With GGA-PBEsol, we obtain for rhombohedral ordered Zn0.5Hg0.5S0.5Se0.5 [R3m] an a of 4.072 Å and a c-axis lattice parameter of 19.95 Å.
Experimentally, Ca2N (R-3m) has a = 3.638 Å (anti-CdCl2 type). Calculations on rhombohedral Ca2N [R-3m] with r2SCAN meta-GGA yield an a of 3.602 Å, a c-axis lattice parameter of 19.30 Å, a ρ_calc of 2.163 g/cm3, a mean nearest-neighbour distance of 2.426 Å and a closest atom–atom distance of 2.426 Å.
With r2SCAN meta-GGA, we obtain for orthorhombic ordered Sn0.5Ge0.5O2 [Pmmm] an a of 3.050 Å, a b lattice parameter of 6.499 Å, a c-axis lattice parameter of 6.545 Å, a ρ_calc of 6.536 g/cm3, a mean nearest-neighbour distance of 1.947 Å and an average distance d_avg from Ge to the 6 nearest atoms of 1.953 Å.
Calculations on Bi incorporated on the Zr sublattice in hexagonal ZrN [P63/mmc] (1 in 18) with r2SCAN meta-GGA yield an a of 3.208 Å, a c-axis lattice parameter of 5.522 Å, an average distance from the impurity site to the 6 nearest atoms of 2.485 Å and a lattice volume change on a per-atom basis of 1.976 %.
With GGA-PBEsol, we obtain for Bi substituting for Mg (4-fold site) in Mg2Ti3O8 [P63mc] (1 in 4) an a of 5.972 Å, a c-axis lattice parameter of 9.710 Å, an average distance from the impurity site to the 4 nearest atoms of 2.160 Å and a lattice volume change on a per-atom basis of 5.920 %.
Calculations on Cd incorporated on the Ga sublattice (6-fold site) in trigonal Pt2Ga3 [P-3m1] (3.7% Cd) with r2SCAN meta-GGA yield an a of 4.273 Å, a c-axis lattice parameter of 5.220 Å, an average distance from the impurity site to the 6 nearest atoms of 2.730 Å and a lattice volume change on a per-atom basis of 0.819 %.
With GGA-PBE, we obtain for orthorhombic PtNiSi2 [Pmc21] an a of 3.484 Å, a b lattice parameter of 5.855 Å and a c-axis lattice parameter of 5.399 Å.
Measurements on TiPdGe (P-62m) find a = 6.603, c = 3.7 Å (293 K, diffraction). With r2SCAN meta-GGA, we obtain for TiPdGe [P-62m] an a of 6.595 Å and a c-axis lattice parameter of 3.721 Å.
With GGA-PBEsol, we obtain for a thin (111)-oriented layer of Au (about 12 Å thick) an a of 2.886 Å and a mean nearest-neighbour distance of 2.884 Å.
Calculations on trigonal Ge2SbAlSe5 [P3m1] with rev-vdW-DF2 yield an a of 3.910 Å, a c-axis lattice parameter of 15.89 Å, a ρ_calc of 5.439 g/cm3, a mean nearest-neighbour distance of 2.712 Å and an avg. interlayer spacing of 15.89 Å.
In the lab, EuAg4Sb2 (R-3m) shows a = 4.724 Å (single crystal, single-crystal X-ray diffraction). With GGA-PBE, we obtain for EuAg4Sb2 [R-3m] an a of 4.753 Å and a c-axis lattice parameter of 24.64 Å.
With PBE+D3(BJ), we obtain for monoclinic ordered TaPtS0.5Se3.5 [Pm] an a of 6.039 Å, a b lattice parameter of 3.549 Å, a c-axis lattice parameter of 11.54 Å, a ρ_calc of 8.974 g/cm3, a mean nearest-neighbour distance of 2.502 Å and a conventional unit cell angle β of 91.23 °.
Calculations on LaIn3 [R-3m] with GGA-PBE yield an a of 6.776 Å, a c-axis lattice parameter of 8.325 Å, a ρ_calc of 7.274 g/cm3, a mean nearest-neighbour distance of 3.388 Å and an average distance d_avg from La to the 12 nearest atoms of 3.392 Å.
Calculations on P incorporated on the Se sublattice in hexagonal WSeTe [P-6m2] (1 in 8) with rev-vdW-DF2 yield an a of 3.420 Å, a c-axis lattice parameter of 13.39 Å, an average distance from the impurity site to the 3 nearest atoms of 2.440 Å and a lattice volume change on a per-atom basis of -1.327 %.
Calculations on Zn incorporated on the Sn sublattice in tetragonal Ag6InSn [P4/mmm] (1 in 4) with GGA-PBE yield an a of 4.233 Å, a c-axis lattice parameter of 8.450 Å, an average distance from the impurity site to the 12 nearest atoms of 2.939 Å and a lattice volume change on a per-atom basis of -1.369 %.
With GGA-PBEsol, we obtain for Ga5P3As2 [R3m] an a of 3.907 Å, a c-axis lattice parameter of 47.85 Å, a ρ_calc of 4.657 g/cm3, a mean nearest-neighbour distance of 2.376 Å and a closest atom–atom distance of 2.353 Å.
Calculations on orthorhombic ordered Hf0.75Zr0.25O2 [Amm2] with GGA-PBEsol yield an a of 3.561 Å, a b lattice parameter of 7.120 Å and a c-axis lattice parameter of 10.29 Å.
Calculations on monoclinic Sb6SeTe8 [Cm] with r2SCAN+D3(BJ) yield an a of 7.365 Å, a b lattice parameter of 12.76 Å and a c-axis lattice parameter of 10.55 Å.
With GGA-PBE, we obtain for tetragonal CsOs2O6 [I41/amd] an a of 7.268 Å and a c-axis lattice parameter of 10.28 Å.
With GGA-PBEsol, we obtain for orthorhombic ordered Sc0.75In0.25N [Cmmm] an a of 6.355 Å, a b lattice parameter of 9.078 Å and a c-axis lattice parameter of 3.203 Å.
As measured, YN (Fm-3m) has a = 4.877 Å (NaCl type, 296 K). With GGA-PBE, we obtain for rock-salt YN an a of 4.904 Å.
Calculations on In incorporated on the W sublattice (site 2 of 2) in orthorhombic ordered W0.75Mo0.25Se2 [Imm2] (1 in 6) with rVV10 yield an a of 3.431 Å, a b lattice parameter of 26.05 Å, a c-axis lattice parameter of 5.942 Å, an average distance from the impurity site to the 6 nearest atoms of 2.714 Å and a lattice volume change on a per-atom basis of 3.543 %.
With GGA-PBE, we obtain for Al substituting for Si (3-fold site) in Si2CGe [R3m] (under +0.5% of biaxial strain in the (0001) plane (on the ordered crystal's own axes), 3.85% Al) an a of 3.476 Å, a c-axis lattice parameter of 17.95 Å, an average distance from the impurity site to the 3 nearest atoms of 2.188 Å and a lattice volume change on a per-atom basis of 0.264 %.
With GGA-PBE, we obtain for a thin (100)-oriented layer of SnBi (about 9 Å thick) an a of 3.290 Å, a b lattice parameter of 6.203 Å, a mean nearest-neighbour distance of 3.121 Å and a geometric thickness (center to center of the outermost atoms) of 6.087 Å.